SrCu2Sb2 (space group P4/nmm, no. 129)
functional: r2SCAN
bulk elastic modulus: 67 GPa

ZrGe2O6 (space group C2/c, no. 15)
functional: G0W0 from r²SCAN (with r²SCAN's spin-orbit coupling added)
computed direct QP gap (G₀W₀+SOC): 7.08 eV
computed ΔEg (direct minus fundamental, SOC-corrected G0W0): 0.00 eV

CsCu4S3 (001) (space group P4/mmm, no. 123)
functional: r2SCAN
surface energy γ: 0.33 J m-2

Ti3SnO8 (space group P-421m, no. 113)
functional: HSE06
computed Eg: 3.57 eV

ordered Zr0.25Ti0.75N (space group Cmmm, no. 65)
functional: r2SCAN
E_f: -1.89 eV per atom

CuPd5Te8 (space group F-43m, no. 216)
functional: r2SCAN
E_f: -0.29 eV per atom

CdTiTeO6 (space group P312)
functional: r2SCAN
remark: no self-trapped carrier was found
EST (electron): 0.00 eV
EST (electron localised on a metal or metalloid): 0.00 eV

TiCuAl (space group Amm2)
functional: r2SCAN
highest magnetic moment on any atom: 1.07 μ_B
saturation magnetisation μ_0M_s: 0.35 T
absolute DOS spin polarization at EF: 17 %
magnetic energy difference ΔE = E_other − EFM (lowest-energy other order): 20 meV per magnetic atom

Hg2CdI6 (space group C2/c, no. 15), neutral missing iodine atom, I-rich limit
functional: r²SCAN+rVV10
formation energy E_f: 1.67 eV

LaCuSb2 (space group P4/nmm), (103) surface
functional: r²SCAN+rVV10
workfunction: 3.97 eV

Na3AlP2 (space group Ibam, no. 72)
functional: r²SCAN+rVV10
V/N: 22.0 Å3/atom
observed: volume 22.63 Å³/atom (diffraction)

Sn4P3 (space group R-3m, no. 166)
functional: r2SCAN
E_f: -0.01 eV per atom

BiO2 (space group C2/c, no. 15), against: water
functional: G0W0 from r²SCAN
computed Eg^G₀W₀: 2.51 eV
observed: optical gap 2.0 eV (monoclinic, powder, UV-Vis diffuse reflectance)

KGe3AsP2 (space group Pmc21)
functional: G0W0 from r²SCAN
computed smallest vertical QP gap minus fundamental QP gap (G₀W₀ without e–h interaction): 0.29 eV

MnFe6Ga6 (space group R-3m)
functional: r2SCAN
E_f: -0.06 eV per atom

Tc5Si3 (001) (space group I4/mcm, no. 140)
functional: PBEsol
surface energy γ: 2.41 J m-2

AlSiCN (space group Pmc21, no. 26)
functional: r2SCAN
volumetric mass density: 3.23 g/cm^3
formation energy ΔEcp relative to the most competing phases: 200 meV atom⁻¹
cohesive energy: 5.93 eV per atom

Hf5CN4 (space group R-3m)
functional: r2SCAN
V/N: 11.8 Å3/atom

zinc-blende CdTe (space group F-43m, no. 216), neutral missing tellurium atom, Te-rich limit
functional: r²SCAN+rVV10
formation energy E_f: 2.89 eV

O-form P2O5, NM calculation
functional: r2SCAN
computed Eg: 6.42 eV
observed: P2O5 (amorphous): optical gap 8.6 eV (UV absorption edge)

Lu4Hf3O12 (02-1) (space group P-1, no. 2)
functional: r2SCAN
surface energy γ: 1.10 J m-2

ZnIn2Te4 (space group I-4, no. 82)
functional: an optimally tuned hybrid with spin-orbit coupling
computed Eg: 1.64 eV
observed: band gap 1.4 eV (indirect, photoconductivity)

ordered Hf0.5Zr0.5Re (space group Fm-3m, no. 225)
functional: r2SCAN
E_f: -0.28 eV per atom

Cs2SnSe3 (space group C2/m, no. 12)
functional: HSE06+D3
V/N: 37.9 Å3/atom
observed: volume 41.20 Å³/atom (diffraction)

CsClF2 (space group R-3m)
functional: r²SCAN+rVV10
computed Eg: 3.98 eV

RbGaO2 (space group Pbca, no. 61)
functional: r2SCAN
E_f: -2.01 eV per atom

chalcopyrite AgInS2 (space group I-42d), neutral Ag vacancy
functional: r²SCAN+rVV10
change in net magnetic moment per vacancy: 0.00 μ_B

La6Ge3N2 (001) (space group I4/mmm, no. 139)
functional: r2SCAN
workfunction: 2.51 eV

LiTa3O8 (space group Cmmm, no. 65)
functional: HSE06
computed Eg: 4.25 eV

Zn3TeS2 (space group Cc, no. 9)
functional: r²SCAN+rVV10
V/N: 22.0 Å3/atom

Fe4AlGe (010) (space group C2/m, no. 12)
functional: r2SCAN
workfunction: 4.55 eV

InS (space group P63/mmc)
functional: an optimally tuned hybrid (PBE-based)
tuned fraction of short-range exact exchange: 26.4 %
spread of the WF selected for tuning: 2.60 Å²